Computed values

r²SCAN+SOC run on Hf2In2C in R-3m, +1.5% biaxial strain in the (0001) plane finished: density of electronic states g(E) within roughly 0.2 eV on either side of the Fermi level = 0.328 states/eV per atom
GW (G0W0 from r²SCAN) run on orthorhombic AgCNS, +2% uniaxial strain along [001] finished: calculated band gap = 3.87 eV [observed: AgCNS (C2/c): band gap 3.4 eV (powder, nanostructure, diffuse reflectance)]
PET-OMat-S (machine-learned potential) run on hexagonal ScCuGe in P6_3/mmc finished: elastic stiffness constant C44 = 64.60 GPa, Poisson's ratio (Voigt–Reuss–Hill average) = 0.228, polycrystalline longitudinal sound velocity = 5.492 km/s, vt (polycrystal) = 3.259 km/s, ΘD (elastic) = 420.9 K
HSEsol run on triclinic BaSc2Te4O12 in P-1 finished: calculated Eg (direct) = 4.886 eV
RPA@r²SCAN run on WAu4 in R-3m finished: formation energy = 0.20 eV atom⁻¹
MACE-MPA-0 (machine-learned potential) run on cubic TiCu4Cd in F-43m finished: formation energy = -0.03 eV atom⁻¹
DFT-LDA run on tetragonal WMoNi2 in P4/mmm finished: formation energy = 0.00 eV atom⁻¹
DFT-LDA run on Nb3S2 in I4/mmm finished: density of electronic states g(E) within roughly 0.2 eV on either side of the Fermi level = 0.524 states/eV per atom
r2SCAN meta-GGA run on orthorhombic BaZr4O9 in Pmmn, on the lattice of BaTi4O9 finished: hole effective mass (harmonic mean over directions) = 1.573 m₀
r²SCAN+D3(BJ) run on ZrWS4 in P2/m finished: bulk modulus B = 46 GPa
HSE06+BSE run on trigonal LaLuAl2O6 in P-3m1, at 5 GPa finished: n_BSE(589 nm) = 2.003
DFT (PBEsol) run on rhombohedral Cs5AuAsP in R-3m, R-3m order with 0% unlike pairs finished: calculated band gap = 0.69 eV
DFT (PBEsol) run on orthorhombic Cd3STe2 in Imm2, -3% biaxial strain in the (001) plane finished: mean atomic volume = 29.9 A^3/atom
DFT (PBEsol) run on tetragonal perovskite monostrontium ruthenate in I4/mcm, +2.4% biaxial strain in the (100) plane finished: mean atomic volume = 12.2 A^3/atom [observed: unstrained SrRuO3 (Pnma): volume 12.08 Å³/atom (diffraction)]
r2SCAN meta-GGA run on cubic Pd7Au in Fm-3m finished: mean atomic volume = 15.3 A^3/atom
WC run on Ti2Rh2GaAl in P-6m2 finished: density of electronic states g(E) within roughly 0.2 eV on either side of the Fermi level = 0.650 states/eV per atom
r²SCAN+rVV10 run on monoclinic benzene (C6H6) (remark: doubtful) finished: hole effective mass (harmonic mean over directions) = 4.016 m₀
TASK run on orthorhombic Fr3RbCu4 in Pmmm finished: calculated band gap = 0.78 eV
r²SCAN+rVV10 run on orthorhombic FeC4O4 in Ibam (remark: doubtful) finished: effective mass of electrons = 6.84 m₀
PET-MAD-S 1.6 (machine-learned potential) run on monoclinic Mg2HgSe3 in C2/m finished: formation energy = -0.97 eV atom⁻¹
SevenNet-0 (machine-learned potential) run on trigonal HgMgSeTe in P3m1 finished: mean atomic volume = 32.3 A^3/atom
DFT (PBEsol) run on monoclinic BaLaNiSbO6 in Cm, at 2 GPa finished: maximum local spin moment = 1.540 Bohr magnetons
HSE06 hybrid DFT run on orthorhombic Sc2VAsO8 in Amm2, on the lattice of Sc2NbVO8 finished: calculated band gap = 4.78 eV
MACE-MPA-0 (machine-learned potential) run on V5Ru2Fe in I4/mmm finished: minimum optical phonon frequency ω_min at the Γ point (imaginary modes negative) = 146.0 1/cm